With optB86b-vdW, we obtain for ZnSnS₂ in R3m, no. 160 a cell volume per atom of 24.7 Å^3/atom.
Calculations on Rb2Sn2Cl3I3 in Pmmm (at 2 GPa) with GGA-PBE yield a cell volume per atom of 38.6 Å^3/atom.
Calculations on Pb₆S₅Se in C2/m, no. 12 (under biaxial strain of -1.5% in the (001) plane) with GGA-PBEsol yield a strain energy of 3.535 meV per atom and an average in-plane normal stress (+ tensile, − compressive) of -1.413 GPa.
With r²SCAN+D3(BJ), we obtain for AuAsF₄ in Cmmm, no. 65 an effective mass of electrons of 0.67 m_0.
With GGA-PBEsol, we obtain for Hf₂SnBaO₆ in Pmm2, no. 25 (under biaxial strain of +1.6% in the (001) plane) a cell volume per atom of 14.4 Å^3/atom.
Calculations on ordered In₀.₅Al₀.₅As₀.₅Sb₀.₅ in P3m1, no. 156 with PET-OMat-S (machine-learned potential) yield a ΔH_f of -0.21 eV atom⁻¹.
Calculations on CdCoO3 in P4/mmm (at 2 GPa) with GGA-PBEsol yield a N(E) within ~0.2 eV of E_F of 0.594 states/eV per atom, a near-E_F spin polarization of -72.94 % and a maximum site-projected spin moment of 1.655 μB.
Calculations on Al4Te2SeS in P3m1 (-1.6% biaxial strain in the (0001) plane) with PBE+D3(BJ) (remark: without LO-TO splitting) yield a highest optical phonon frequency at Γ of 462 1/cm.
With HSE06@PBE, we obtain for chalcopyrite BeSiAs₂ a computed smallest valence-to-conduction band gap at the same k-point of 1.682 eV.
With Stillinger-Weber (force field), we obtain for Zn2STe in P3m1 (at 1.5 GPa) a wavenumber of the lowest-lying optical phonon at the Brillouin zone centre (negative if imaginary) of 84.90 1/cm.
Calculations on Si5C3Ge2 in Imm2 with r²SCAN yield a cell length a of 3.325 Å, a b-axis lattice constant of 17.01 Å, a lattice parameter c of 4.910 Å, a mass density of 3.847 g/cc, an average nearest-neighbour interatomic distance of 2.012 Å and a minimum first-shell coordination distance d_min of Ge of 2.296 Å.
With GGA-PBEsol, we obtain for C2Si3 in Cm a cell volume per atom of 11.9 Å^3/atom.
Calculations on In₇P₅As₂ in C2, no. 5 (C2 configuration, 52% heteroatomic pairs) with r²SCAN yield a ΔH_f of -0.38 eV atom⁻¹.
Calculations on BAl₃PSbAs₂ in Amm2, no. 38 with PET-OMat-S (machine-learned potential) yield a cell volume per atom of 21.7 Å^3/atom.
Calculations on ScInN2 in P4/mmm (-1.5% uniaxial strain along [100], other dimensions held) with HSE yield a computed energy band gap of 1.74 eV.
Calculations on ordered Hf₀.₅Ti₀.₅O₂ in Pmn2₁, no. 31 (at 2 GPa) with PET-OMat-S (machine-learned potential) yield a cell volume per atom of 11.6 Å^3/atom.
Calculations on rhombohedral Al4C3 in R-3m (+1.5% biaxial strain in the (0001) plane) with GGA-PBEsol yield a cell length a of 3.389 Å, a lattice parameter c of 24.88 Å, a mass density of 2.898 g/cc, an average nearest-neighbour interatomic distance of 1.977 Å, a minimum first-shell coordination distance d_min of Al of 1.920 Å and a distance from Al to its farthest first-shell neighbor of 2.193 Å. Measurements on unstrained Al4C3 (R-3m) find a = 3.338, c = 25.002 Å (powder X-ray diffraction) and a density of 2.99 g/cm³ (theoretical density).
Calculations on FePO4 in Cmcm with PET-OMat-S (machine-learned potential) yield a cell volume per atom of 11.2 Å^3/atom. Measurements on FePO4 (P3121) find a volume of 13.62 Å³/atom (173 K, diffraction).
With LDA, we obtain for Al2B2N3As in P-6m2 a ΔH_f of -0.32 eV atom⁻¹.
Calculations on EuIn2As2 in P63/mmc (+1% uniaxial strain along [1-100]) with GGA-PBEsol yield a net magnetic moment μ of 1.40 μB/atom. Experimentally, unstrained EuIn2As2 (P63/mmc) has a saturation moment per atom of 1.38 μB (single crystal, in a saturating field, 2 K, magnetization isotherm).
Calculations on Y₂La₄O₉ in R3, no. 146 (under biaxial strain of +1% in the (0001) plane) with MACE-MPA-0 (machine-learned potential) yield a strain energy of 2.137 meV per atom and an average in-plane normal stress (+ tensile, − compressive) of 2.146 GPa.
With rev-vdW-DF2, we obtain for TeCl2 in P42/mnm a computed energy band gap of 0.73 eV.
With GGA-PBE, we obtain for WMoN2 in P63/mmc (+1.5% uniaxial strain along [0001]) a N(E) within ~0.2 eV of E_F of 0.376 states/eV per atom.
Calculations on Pb₂CGe in P6₃mc, no. 186 ([1-100] axis strained uniaxially by +3.6%) with SCAN yield a computed energy band gap of 0.00 eV.
Calculations on AlGaBN₃ in P3m1, no. 156 (at 3 GPa) with LAK yield an effective mass of electrons of 0.42 m_0.
With LDA, we obtain for KI in Cmcm a computed smallest valence-to-conduction band gap at the same k-point of 3.872 eV. Experiment gives KI (Fm-3m) a band gap of 6.3 eV (direct).
With MACE-MPA-0 (machine-learned potential), we obtain for ordered Sc₀.₄Ga₀.₄Al₀.₂N in R3m, no. 160 a c44 of 107.0 GPa, a ν_VRH of 0.260, an isotropic aggregate V_P of 8.374 km s⁻¹, a polycrystalline transverse sound velocity of 4.768 km s⁻¹ and a Θ_D (elastic) of 728.6 K.
Calculations on ordered Zr₀.₅Hf₀.₅O₂ in I-4m2, no. 119 with GGA-PBE yield a wavenumber of the lowest-lying optical phonon at the Brillouin zone centre (negative if imaginary) of 127.1 1/cm, a relative permittivity ε_r (electronic contribution, averaged over directions) of 4.258, a directionally averaged long-wavelength refractive index of 2.063 and a Δn (n_e − n_o) of -0.032.
With GGA-PBE, we obtain for cotunnite-type CaH₂ a computed smallest valence-to-conduction band gap at the same k-point of 3.736 eV.
Calculations on MoWN in I-4m2, no. 119 with GGA-PBEsol yield a cell volume per atom of 11.9 Å^3/atom.
Calculations on Na2NiTiO4 in P2/m (+1.5% biaxial strain in the (100) plane) with GGA-PBE yield a distance from Ti to its farthest first-shell neighbor of 2.045 Å and a strain component in the direction normal to (100) of -1.096 %.
Calculations on ScNi5 in P6/mmm (+2.4% biaxial strain in the (10-10) plane, other dimensions held) with GGA-PBE yield a net magnetic moment μ of 0.26 μB/atom.